With r2SCAN+D3(BJ), we obtain for SrCuSF in P4/nmm a mean atomic volume of 16.5 Å3/atom. As measured, it has a volume of 16.94 Å³/atom (diffraction).